According to r2SCAN+rVV10, trigonal BiSiTe3 (space group P-31m) has a calculated lowest direct bandgap of 1.05 eV. As measured, BiSiTe3 (R-3) has a band gap of 0.25 eV (infrared absorption edge).
At the r2SCANh level, triclinic La8Ag7AuO16 (space group P-1) shows a magnetization M of 0.00 Bohr magnetons per atom.
At the DFT-r2SCAN level, hexagonal SmLu3 (space group P6_3/mmc) shows a density ρ of 9.13 g cm⁻³ and a density of states at the Fermi energy of 1.10 per eV per atom.
At the HSE06+D3 level, tetragonal ordered Hg0.2Cd0.8S (space group I-4) shows a formation energy per atom of -0.64 eV/atom.